First-principles data

At the r²SCAN level, Tl₃Eu (space group Pm3̄m, #221) shows a mean atomic volume of 28 Å³/atom. As measured, it has a volume of 26.26 Å³/atom (diffraction).